First-principles data

With r²SCAN+rVV10, we obtain for monoclinic Hg1 Mg2 Te3 (space group Cc) a bulk modulus of 40 GPa.

Calculations on hexagonal B1 Ca3 O3 Sb1 (space group P63/mmc) with r²SCAN, of the electrons alone, at long wavelengths yield an optical refractive index of 2.233 and a birefringence Δn of 0.110.

Calculations on cubic Co4 Sm1 Y1 (space group F-43m) with DFT-r2SCAN yield a mean atomic volume of 15.6 Å^3/atom.

With G₀W₀@r²SCAN, we obtain for rhombohedral Ge3 Li1 Sb1 Te5 (space group R3m) a calculated E_g^G₀W₀ of 1.04 eV.

With DFT-HSE06, we obtain for orthorhombic O3 Rh1 Y1 (space group Pnma) a calculated E_g^dir of 2.63 eV.

Calculations on ThRh3Zn2 (space group P-3m1) with DFT-r2SCAN yield a mean atomic volume of 16.3 Å^3/atom.

Calculations on an interstitial P atom in cubic ordered Mg0.25Cd0.75Te (space group P-43m) with r²SCAN+rVV10, against HSE06's band edges yield an acceptor energy level E_A measured from the top of the valence band of 1.31 eV.

Calculations on TiPtGa (space group P63/mmc) with DFT-r2SCAN yield a modulus of rigidity of 61 GPa and a Young's modulus (Y) of 162 GPa.

Calculations on a (113)-oriented orthorhombic Fe3 Ni1 surface (space group Cmmm) with DFT-r2SCAN yield a WF of 4.61 eV.

With PET-MAD, by classical dynamics at 300 K, we obtain for SrLaNi8B2 (space group P6/mmm) (temperature: 1600) a linear thermal expansion coefficient at 300 K from molecular dynamics with a universal interatomic potential of 12.7 ×10⁻⁶ K⁻¹.

Calculations on Ruddlesden-Popper Sr3Hf2O7 (space group Cmc21) with DFT-HSE06 yield a calculated electronic band gap of 5.84 eV.

Calculations on monoclinic Ge3 Mg2 O8 (space group C2/m) with a hybrid's calculation of manganese's light (HSE06 ΔSCF on r²SCAN+U's structure, scaled to measurement) yield an E_em(Mn²⁺) of 1.78 eV.

With DFT-r2SCAN, we obtain for a (10-10)-oriented D019 Co3Pt surface (space group P63/mmc) a WF of 4.96 eV.

With RPBE, we obtain for LaCu5Sn (space group P63/mmc) (slab: large) a RPBE-calculated hydrogen adsorption energy ΔE_H* of -0.50 eV.

With the study of adsorption in HSE06 (starting from r²SCAN+rVV10's structures), we obtain for a (100)-oriented tetragonal C8 F8 surface (space group I41/a) an adsorption energy E_ads of H at the HSE06 level of 0.81 eV.

Calculations on trigonal Fe5 Sn1 (space group P-3m1) with r²SCAN with spin-orbit coupling in second variation yield a magnetic anisotropy energy density K calculated with the r²SCAN functional of 1.21 MJ/m³, an E_MAE/magnetic atom (r2SCAN) of 0.119 meV and a r2SCAN m_orb at the site with the largest local moment of 0.062 Bohr magnetons.

Calculations on rhombohedral C3 N6 Tb2 (space group R-3c) with DFT-r2SCAN yield a formation energy from the elements of -0.92 eV/atom.

With DFT-r2SCAN, we obtain for a (02-21)-oriented rhombohedral Ag6 In1 Li12 surface (space group R-3) a WF of 2.95 eV.

With r²SCAN, for its lowest face, we obtain for tetragonal C4 Ta1 Ti4 (space group I4/m) a γ_s of 1.85 J m⁻² and a work function Φ of 3.89 eV.

With DFT-r2SCAN, we obtain for orthorhombic Ge4 Sc2 W3 (space group Pnma) a formation energy from the elements of -0.38 eV/atom.

Calculations on B incorporated on the Si sublattice in 8H-SiC (space group P63mc) with r²SCAN, against HSE06's band edges yield a depth ΔE of the deepest defect level from the closer of E_c and E_v of 0.44 eV and an acceptor energy level E_A measured from the top of the valence band of 0.44 eV.

Calculations on an interstitial Cl atom in tetragonal Cd1 Cu2 Ge1 Te4 (space group I-42m) with the study of a defect (r²SCAN+rVV10, against HSE06's band edges) yield a defect formation energy (DFE) with E_F at the center of the band gap, under defect-favoring growth conditions of 2.44 eV and an interstitial formation energy at mid-gap (elemental reference) of 0.81 eV.

Calculations on rhombohedral Cr1 Se8 Ti3 (space group R-3m) with r²SCAN+rVV10 yield a largest atomic magnetic moment of 2.71 Bohr magnetons, a magnetic polarization J of 0.00 T, an unsigned degree of spin polarisation at E_F of 0.00 % and a FM stabilisation energy against the most favourable competing order of -12 meV per magnetic atom.

Calculations on tetragonal Ac2 Sn1 Te1 (space group I41/amd) with r²SCAN+rVV10 yield a lowest energy change on exchanging the positions of two dissimilar atoms of 0.32 eV.